Within DFT-PBE, SbScS2Te (Imm2) is found to have an electron effective mass m* of 0.66 mₑ.

Within HSE06@PBE, ZrHf3O8 (Pmmm) is found to have a calculated lowest direct bandgap of 5.648 eV.

Within DFT (LDA), PbZrO2Se (P4mm) (-1% biaxial strain in the (100) plane) is found to have an atomic volume of 18.6 Å³/atom.

Ni2CrO5 (Cmcm, orthorhombic) was studied in PBE+U, where its maximum site-projected spin moment equals 2.210 μB.

Within non-SCC DFTB (tight binding), orthorhombic tridymite (SiO2) (C2221, orthorhombic) (ε_[001] = +2%, uniaxial) is found to have a strain energy of 0.552 meV per atom and a stress along the uniaxial loading direction (positive for tension) of 0.508 GPa.

NbPtS2Se2 (Imm2, orthorhombic) was studied in MACE-MPA-0 (machine-learned potential) (remark: without LO-TO splitting), where its top zone-centre optical mode equals 352 1/cm.

Within DFT-PBEsol, pyrite-type CdS2 (Pa-3) is found to have a calculated band gap E_g of 1.18 eV.

Within revPBE, Ag3Bi (Pm-3m, cubic) is found to have a DOS near E_F (about ±0.2 eV) of 0.290 states/eV per atom and an average v_F of 10.81 10⁵ m/s.

A sheet of GaTe was studied in DFT (LDA), where its electron affinity χ equals 3.82 eV.

Within DFT-PBEsol, Ta3Ni2Al4 (C222) is found to have a DOS near E_F (about ±0.2 eV) of 0.818 states/eV per atom.

CuMn2SbSe4 (Cm, monoclinic) was studied in DFT-PBEsol, where its mass per unit volume equals 5.455 g/cc, its average distance from each atom to its closest neighbor equals 2.440 Å, its unit-cell parameter a equals 13.82 Å, its lattice constant b equals 4.088 Å, its c lattice constant equals 6.590 Å and its conventional unit cell angle β equals 92.81 degrees.

LaNbO4 (P-4m2, tetragonal) was studied in PET-OMat-S (machine-learned potential), where its atomic volume equals 12.9 Å³/atom. When LaNbO4 (C2/c) is measured, the volume is 13.95 Å³/atom (diffraction).

Cu5NiSn2 (Pmm2, orthorhombic) (ε_[001] = -1.2%, uniaxial) was studied in PET-OMat-S (machine-learned potential), where its strain energy equals 0.476 meV per atom and its stress along the uniaxial loading direction (positive for tension) equals -0.883 GPa.

Ta2O5 (Pmmn) (-1% biaxial strain in the (001) plane) was studied in DFT-PBEsol, where its calculated band gap E_g equals 2.33 eV. When unstrained Ta2O5 (phase not stated) is measured, the band gap is 4.2 eV (300 K).

Within DFT-r2SCAN, GeSn3O8 (C2/m) is found to have an atomic volume of 11.4 Å³/atom.

HfZrO4 (Pc, monoclinic) (ε_[100] = +1%, uniaxial) was studied in DFT-r2SCAN, where its strain energy equals 0.848 meV per atom and its stress along the uniaxial loading direction (positive for tension) equals 2.349 GPa.